DFT results

Crystal & Space group & System & experiment & Theory & Remark & Result \\
\hline
Cs₂AuInCl₆ & Pmn2₁ & external pressure of 2 GPa & - & PBE & - & longest Cl bond length in the first coordination shell 2.716 angstrom; relative change in volume ΔV/V_0 -12.98 % \\
Rb₄PBr & P-6m2 & - & - & PET-MAD-S 1.6 (machine-learned potential) & - & heat of formation -0.8 eV atom⁻¹ \\
SnGeSe₄ & - & nanosheet, strained -2.4% along both in-plane axes & - & PET-OMAD-S (machine-learned potential) & - & frequency of the lowest Γ-point optical mode (negative values denote imaginary frequencies) 63.10 1/cm \\
cadmium(II) telluride & P6₃/mmc & - & - & r2SCAN+D4 & doubtful: it includes the strain energy of another functional's geometry & energy difference ΔE vs. the rock salt (B1) structure 4.91 meV/atom \\
SnSiO₄ & Cmmm & -0.5% biaxial strain parallel to (010) & - & SevenNet-l3i5 (machine-learned potential) & - & frequency of the lowest Γ-point optical mode (negative values denote imaginary frequencies) 136.1 1/cm \\
WTiS₂Te₂ & P-6m2 & - & - & optB88-vdW & - & frequency of the lowest Γ-point optical mode (negative values denote imaginary frequencies) -38.42 1/cm \\
MnFe2Pt & Pmm2 & +3% biaxial strain in the (100) plane, other dimensions held & - & r²SCAN & - & average DOS within approximately ±0.2 eV of the Fermi level 0.640 states/eV per atom; spin polarization near the Fermi level -54.07 %; largest on-site spin moment 3.846 μ_B \\
Sn₃Si & R3m & - & - & PBE & - & ρ 4.945 g/cm³; mean distance to the closest neighbouring atom 2.694 angstrom; a-axis lattice constant 4.493 angstrom; lattice parameter c 22.14 angstrom; average Sn-site bond length (4 nearest neighbors) 2.782 angstrom \\
WMo3Te8 & P-6m2 & +2.4% biaxial strain in the (0001) plane & - & PBE & - & theoretical min. direct gap 0.769 eV \\
TaSbO₅ & I4mm & external pressure of 8 GPa & - & HSE06@PBE & - & theoretical energy gap 4.0 eV \\
Fe3Ir4In & Pmmm & - & - & PBE & - & net magnetization 1.5 μB per atom \\
TaNbP2 & Imm2 & -1.6% biaxial strain in the (001) plane & - & SevenNet-l3i5 (machine-learned potential) & without LO-TO splitting & highest-frequency Γ mode without LO–TO splitting 332 1/cm \\
HfZr₂TiO₈ & C222 & - & - & MACE-MPA-0+D3(BJ) (machine-learned potential) & - & volume per atom 14 Å^3/atom \\
LiPtCd2 & Fm-3m & - & - & PBEsol & - & ρ 10.64 g/cm³; mean distance to the closest neighbouring atom 2.787 angstrom; a-axis lattice constant 6.436 angstrom; average Cd-site bond length (8 nearest neighbors) 2.787 angstrom \\
HAlO₂ & - & nanosheet, uniaxially strained in-plane by +1.2%, normal to a shortest lattice vector & - & revPBE & - & valence band maximum below the vacuum level 5.9 eV \\
indium monobismuthide & P4/nmm & [001] axis strained uniaxially by -2.4% & - & r2SCAN+D3(BJ) & - & average electron speed at the Fermi level 6.933 10⁵ m/s \\
orthorhombic TiNiSi & Pnma & external pressure of 9 GPa & TiNiSi (Pnma) at ambient pressure: volume 13.19 Å³/atom (diffraction) & PET-MAD-S 1.6 (machine-learned potential) & - & volume per atom 12 Å^3/atom \\
Mg₄GeSnO₈ & P2/m & - & - & MACE-MPA-0+D3(BJ) (machine-learned potential) & - & frequency of the lowest Γ-point optical mode (negative values denote imaginary frequencies) 121.7 1/cm \\
ThFe₂ & Fd-3m & external pressure of 3 GPa & ThFe2 (I4/mmm) at ambient pressure: volume 26.69 Å³/atom (diffraction) & MACE-MPA-0 (machine-learned potential) & - & volume per atom 16 Å^3/atom \\
Zn₂SeTe & Pmn2₁ & - & - & Stillinger-Weber (force field) & - & B_0 76 GPa \\
Ge₅C₃ & P-43m & lattice fixed to that of Si₅C₃ & - & PBEsol & - & mean distance to the closest neighbouring atom 1.986 angstrom; average Ge-site bond length (4 nearest neighbors) 2.047 angstrom \\
rock-salt scandium(III) nitride & Fm-3m & external pressure of 20 GPa & ScN (Fm-3m) at ambient pressure: band gap 0.9 eV & rSCAN & doubtful: the gap is so narrow that the bands may be crossed or inverted & theoretical energy gap 0.1 eV \\
MoHfS₄ & - & nanosheet, lattice fixed to that of MoReS₄ & - & LDA & - & WF 6.2 eV \\
cubic BaSnO3 & Pm-3m & -1.5% uniaxial strain along [001] & BaSnO3 (Pm-3m): electron mass 0.4 m_e (film, 298 K, La-doped, epitaxial on (001) SrTiO3, from thermopower vs carrier density) & PBE+SOC & - & electron effective mass m* 0.13 m0 \\
Bi2O2Se & I4/mmm & - & formation enthalpy -437.7 kJ/mol (298 K, temperature dependence of measured decomposition pressure) & RPBE & - & heat of formation -0.8 eV atom⁻¹ \\
Pt2GeSi & Pmm2 & on the lattice of Ni2GeSi & - & PBEsol & - & average DOS within approximately ±0.2 eV of the Fermi level 0.385 states/eV per atom; average electron speed at the Fermi level 6.891 10⁵ m/s \\
Hg₃ZnTe₄ & Cmmm & - & - & PBEsol & - & heat of formation -0.1 eV atom⁻¹ \\
In2Ga5AlN8 & Cm & +1.5% biaxial strain in the (100) plane & - & PBE & - & electron effective mass m* 0.12 m0 \\
TaWSe₄ & P-6m2 & - & - & LAK & doubtful: it includes the strain energy of another functional's geometry & heat of formation -0.6 eV atom⁻¹ \\
Si₅GeN₈ & Pm & [100] axis strained uniaxially by +0.75% & - & PBEsol & - & reciprocal of the direction-averaged inverse hole effective mass 1.068 m0; elastic strain energy 0.499 meV/atom; uniaxial normal stress (compression negative) 2.099 GPa \\
IrAuGe₂ & Pmn2₁ & - & - & PET-OMAD-S (machine-learned potential) & without LO-TO splitting & highest-frequency Γ mode without LO–TO splitting 252 1/cm \\
WCoGe₂Si₂ & P4/mmm & - & - & PBEsol & - & C33 351.1 GPa; C44 81.64 GPa; Poisson's ratio (Voigt–Reuss–Hill average) 0.268; longitudinal sound velocity v_l (polycrystalline) 5.938 km/s; transverse wave speed c_T in a polycrystalline solid 3.342 km/s; Debye temperature from elastic wave velocities 465.7 K \\